Calculated properties

| Compound | Space group | Method | Result | experimental value |
|---|---|---|---|---|
| MgTlLi$_{2}$SbSe$_{4}$ | #8 | HSE06 | computed least direct gap 1.07 eV | - |
| GaCr3O6 | Pna21 | HSE06 | computed least direct gap 3.93 eV; density 5.31 g/cm³; energy above competing phases 36 meV/atom | - |
| HgLiBO$_{3}$ | #174 | HSE06 | computed least direct gap 2.87 eV | - |
| TiAgF$_{7}$ | #13 | HSE06 | computed least direct gap 2.96 eV; computed band gap with spin-orbit coupling 2.78 eV | - |
| SrZnPF | P4/nmm | HSE06 | computed least direct gap 1.71 eV; computed band gap with spin-orbit coupling 1.69 eV | - |
| Cu2Ti5O11 | C2/m | r²SCAN+U | computed least direct gap 1.20 eV | - |
| AlSrSi$_{5}$O$_{2}$N$_{7}$ | #1 | HSE06 | computed least direct gap 5.21 eV; computed band gap with spin-orbit coupling 4.75 eV | - |
| stishovite (silicon(IV) oxide) | #136 | HSE06 | computed least direct gap 7.66 eV | optical gap 8.75 eV (single crystal, 290 K, optical absorption threshold) |
| Zn$_{5}$Te$_{4}$Se | #4 | HSE06 | computed least direct gap 2.25 eV | - |
| BiZnHgI | #51 | HSE06+D3 | computed least direct gap 1.01 eV; computed band gap with spin-orbit coupling 0.73 eV; density 7.85 g/cm³; energy above competing phases 121 meV/atom | - |
| BeCd$_{2}$Te$_{3}$ | #14 | HSE06 | computed least direct gap 2.32 eV | - |
| BaCeO3 | Pnma | HSE06 | computed least direct gap 4.13 eV | optical gap 3.1 eV (powder, onset of absorption edge, air-annealed, optical transmission) |
| AlSi$_{12}$C$_{12}$NH | #164 | HSE06 | computed least direct gap 1.70 eV | - |
| Ti$_{4}$Cs$_{18}$O$_{17}$ | #14 | HSE06 | computed least direct gap 2.36 eV | - |
| PbO2 | P-3m1 | HSE06 | computed least direct gap 1.80 eV | - |
| GaFeLa$_{2}$O$_{6}$ | #14 | HSE06 | computed least direct gap 3.45 eV; density 6.92 g/cm³; energy above competing phases 17 meV/atom | - |
| ZrCoO$_{4}$ | #13 | r²SCAN | computed least direct gap 0.30 eV | - |
| ScSbS$_{3}$ | #62 | HSE06+D3 | computed least direct gap 2.12 eV; computed band gap with spin-orbit coupling 2.00 eV; density 4.02 g/cm³; energy above competing phases -1 meV/atom | - |
| Bi2Te3 | Fddd | HSE06 | computed least direct gap 0.52 eV | Bi2Te3 (R-3m): smallest direct gap 0.18 eV |
| CaSrBaLi$_{4}$Si$_{2}$N$_{6}$ | #5 | HSE06 | computed least direct gap 3.18 eV; computed band gap with spin-orbit coupling 3.10 eV | - |
| Sn$_{3}$PbO$_{8}$ | #65 | HSE06 | computed least direct gap 1.89 eV; computed band gap with spin-orbit coupling 1.91 eV | - |
| Sc$_{6}$Ba$_{5}$O$_{14}$ | #36 | HSE06 | computed least direct gap 5.06 eV | - |
| KAg2TaS4 | Ama2 | HSE06 | computed least direct gap 3.10 eV | - |
| ZrHfO$_{2}$S$_{2}$ | #4 | HSE06 | computed least direct gap 4.36 eV | - |
| Zr$_{3}$HfO$_{8}$ | #111 | HSE06 | computed least direct gap 5.90 eV | - |
| rocksalt beryllium monoxide | - | HSE06 | computed least direct gap 10.64 eV | BeO (P63mc): band gap 10.59 eV (ground-state structure, not zinc-blende; at Γ) |
| GaGe$_{2}$Si$_{15}$Te$_{2}$ | #36 | HSE06 | computed least direct gap 1.50 eV | - |
| Cu$_{2}$Ba$_{2}$O$_{3}$ | #12 | HSE06 | computed least direct gap 3.63 eV | - |
| 2H-zinc monosulfide | - | HSE06 | computed least direct gap 3.49 eV | band gap 3.91 eV (2H, 2 K, gap at Gamma) |
| Mo$_{2}$ZnO$_{4}$ | #15 | r²SCAN+U | computed least direct gap 2.08 eV | - |
| Hf$_{2}$O$_{3}$Te | #14 | HSE06 | computed least direct gap 1.95 eV | - |
| Nb$_{2}$AgO$_{6}$ | #60 | HSE06 | computed least direct gap 2.18 eV | - |